First-principles data

At the vdW-DF-cx level, the (100) surface of ZrO2 (space group P42/nmc) (5.4 Å film) shows an ionization potential (IP) of 4.83 eV. According to PBE+D3(BJ), a neutral Mo vacancy (next to 6 Se) in Mo2SSe3 (space group P3m1) (24-atom cell) has an average outward displacement of the defect's nearest neighbors of -0.081 Å and a largest atomic shift in the host crystal of 0.089 Å. At the WC level, the Ni<sub>3</sub>Te<sub>2</sub> (001) surface (space group P2<sub>1</sub>/m, no. 11) (15.2 Å film) (remark: doubtful: it includes the strain energy of another functional's geometry) shows a γ<sub>surf</sub> of 0.87 J/m^2. At the GGA-PBEsol level, the neutral Ge vacancy (site 6 of 8) in Ge<sub>4</sub>Si<sub>3</sub> (space group Cm, no. 8) (42-atom cell, Ge-rich) shows an E<sub>f</sub> of 2.20 eV. According to SCC-DFTB+LJ (tight binding), BC8 carbon has a volume per atom of 5.7 Å³ per atom. Experiment gives C (Fd-3m) a volume of 5.67 Å³/atom (323 K, diffraction). According to DFT-LDA, a neutral Ge antisite on the Te site (next to 3 Sb) in Ge<sub>2</sub>SbGaTe<sub>5</sub> (space group P3m1, no. 156) (36-atom cell, from the pure elements) (remark: doubtful: it includes the strain energy of another functional's geometry) has an E<sub>f</sub> of 0.94 eV. At the GGA-PBE level, Ge substituting for Ga in GaAgNBr (space group R3m, no. 160) (1 in 7) shows a calculated E<sub>LUMO</sub> − E<sub>HOMO</sub> of 0.000 eV. At the r²SCAN level, the neutral Hg vacancy in HgCdS<sub>2</sub> (space group P-4m2, no. 115) (32-atom cell, from the pure elements) shows an E<sub>f</sub> of 3.00 eV.